Computed values

According to HSEsol, MgZrF6 (Fm-3m) has an average volume per atom of 15.6 Å³ per atom.

At the r2SCAN level, Hf$_5$Ir$_2$Cu$_3$AlSn$_4$ (P1, no. 1) shows an average volume per atom of 19.9 Å³ per atom.

According to r2SCAN+rVV10, Cs$_2$Ba$_2$SrO$_4$ (R$\bar{3}$m, no. 166) has an average volume per atom of 23.2 Å³ per atom.

At the r2SCAN+rVV10 level, Gd$_2$O$_5$ (C2/m, no. 12) shows an average volume per atom of 14.3 Å³ per atom.

According to r2SCAN+rVV10, Cs$_2$NiTe$_2$ (Cmmm, no. 65) has an average volume per atom of 35.3 Å³ per atom.

As measured, KTcO4 (I41/a) has a volume of 16.99 Å³/atom (diffraction). At the r2SCAN+rVV10 level, potassium pertechnetate (Pbcn, no. 60) shows an average volume per atom of 17.0 Å³ per atom.

At the r2SCAN+rVV10 level, Hf$_4$AlN$_2$ (Cmcm, no. 63) shows an average volume per atom of 15.0 Å³ per atom.

According to r2SCAN, Li$_{25}$Zr$_{12}$CN$_{23}$ (Cm, no. 8) has an average volume per atom of 10.1 Å³ per atom.